Q: What does SevenNet-l3i5 (machine-learned potential) give for Nb3Te4 (P63/m)?
A: The formation energy from the elements is -0.47 eV per atom.

Q: What does rSCAN give for AlGaNP (Pmc21) (remark: doubtful: it includes the strain energy of another functional's geometry)?
A: The formation energy from the elements is -0.68 eV per atom.

Task: estimate the MACE-MPA-0 (machine-learned potential) result for Te8WZr (P422).
Answer: formation energy from the elements -0.34 eV per atom

Task: estimate the r2SCAN result for MnSi2 (manganese disilicide) (I4/mcm) (remark: doubtful: it includes the strain energy of another functional's geometry).
Answer: formation energy from the elements -0.04 eV per atom

Q: What does optB88-vdW give for AlGa3In2P6 (Pm) (remark: doubtful: it includes the strain energy of another functional's geometry)?
A: The formation energy from the elements is -0.38 eV per atom.

Q: What does PBEsol give for AuSb2Sn2 (C2/c)?
A: The formation energy from the elements is -0.06 eV per atom.

Task: estimate the PBE result for F4FeLi (Cmmm) (remark: not the ground state).
Answer: formation energy from the elements -2.42 eV per atom

Q: What does WC give for Si6VW2 (Fmmm) (remark: doubtful: it includes the strain energy of another functional's geometry)?
A: The formation energy from the elements is -0.45 eV per atom.

Q: What does r2SCAN give for C5NTa2W4 (Cm)?
A: The formation energy from the elements is -0.34 eV per atom.

Q: What does MACE-MPA-0 (machine-learned potential) give for MnFe2Co2Ni7 (P2/m)?
A: The formation energy from the elements is -0.07 eV per atom.

Q: What does PBEsol give for ordered Si0.5Ge0.5O2 (I41md)?
A: The formation energy from the elements is -2.28 eV per atom.

Task: estimate the MACE-MPA-0 (machine-learned potential) result for KTiZr2O6 (Amm2) (remark: doubtful: it relaxed to a cell whose proportions differ from the given one's by over 8%).
Answer: formation energy from the elements -2.96 eV per atom

Experimentally, MgTiO3 (trigonal, R-3) has a formation enthalpy of -1572.6 kJ/mol, or -3.2598 eV/atom (298 K).
Q: What does WC give for MgTiO3 (magnesium titanium trioxide) (C2/m)?
A: The formation energy from the elements is -3.08 eV per atom.

Task: estimate the MACE-MPA-0 (machine-learned potential) result for ordered Hf0.5Zr0.5Nb2CN2 (C2/m).
Answer: formation energy from the elements -1.07 eV per atom

Measurements on SiO2 (P43212) find a formation enthalpy of -908.35 kJ/mol (low cristobalite, 298.15 K).
Q: What does PBE+D3 give for low cristobalite (silicon(IV) oxide)?
A: The formation energy from the elements is -2.69 eV per atom.

Measurements on SiC (P63mc) find a formation enthalpy of -66.6 kJ/mol (4H).
Task: estimate the SevenNet-0 (machine-learned potential) result for 4H-carborundum.
Answer: formation energy from the elements -0.28 eV per atom

Q: What does PBE give for W2MoSi6 (Immm)?
A: The formation energy from the elements is -0.39 eV per atom.

Q: What does PBE give for Si6TaVZr (P2)?
A: The formation energy from the elements is -0.47 eV per atom.

Task: estimate the rSCAN result for a sheet of Hf2SnS6 (C2/m) (1 layer) (remark: doubtful: it includes the strain energy of another functional's geometry).
Answer: formation energy from the elements -1.35 eV per atom

Task: estimate the MACE-MPA-0 (machine-learned potential) result for GeP6Pb3Sn2 (P31m) (remark: doubtful: it includes the strain energy of another functional's geometry).
Answer: formation energy from the elements 0.09 eV per atom

Task: estimate the LDA result for Ge2PbSn (Pm).
Answer: formation energy from the elements 0.16 eV per atom

Q: What does r2SCAN give for BaSb2O6 (barium metaantimonate) (P-31m)?
A: The formation energy from the elements is -2.07 eV per atom.

Task: estimate the WC result for As2NbP4Ta5 (Cm) (remark: doubtful: it includes the strain energy of another functional's geometry).
Answer: formation energy from the elements -0.88 eV per atom

Q: What does PBEsol give for ordered Ge0.75Sn0.125Si0.125 (Pm)?
A: The formation energy from the elements is 0.05 eV per atom.

Task: estimate the r2SCAN result for ScInAl2O6 (Cm) (remark: doubtful: it includes the strain energy of another functional's geometry).
Answer: formation energy from the elements -2.93 eV per atom

Q: What does PBE give for TiVO4 (Cmmm) (remark: doubtful: it includes the strain energy of another functional's geometry)?
A: The formation energy from the elements is -2.71 eV per atom.

Experiment gives CaGa2 (P63/mmc) a formation enthalpy of -116 kJ/mol (give or take 0.05, at 298 K, by liquid-gallium solution calorimetry).
Task: estimate the LDA result for CaGa2 (P63/mmc) (remark: doubtful: it includes the strain energy of another functional's geometry).
Answer: formation energy from the elements -0.57 eV per atom

Task: estimate the LDA result for an ultrathin sheet of Se6Sn2Ti (C2/m) (1 layer) (remark: doubtful: it includes the strain energy of another functional's geometry).
Answer: formation energy from the elements -0.50 eV per atom

Measurements on TiH2 (Fm-3m) find a formation enthalpy of -144 kJ/mol (cubic, 298 K).
Q: What does PBEsol give for δ-titanium(II) hydride (Fm-3m) (remark: doubtful: it includes the strain energy of another functional's geometry)?
A: The formation energy from the elements is -0.59 eV per atom.

Q: What does MACE-MPA-0 (machine-learned potential) give for La4PbSn2 (I-42d)?
A: The formation energy from the elements is -0.74 eV per atom.

Q: What does PBE+D4 give for AgAu4 (R-3m) (remark: doubtful: it includes the strain energy of another functional's geometry)?
A: The formation energy from the elements is -0.01 eV per atom.

Q: What does MACE-MPA-0 (machine-learned potential) give for InGa6Sb7 (Imm2)?
A: The formation energy from the elements is -0.15 eV per atom.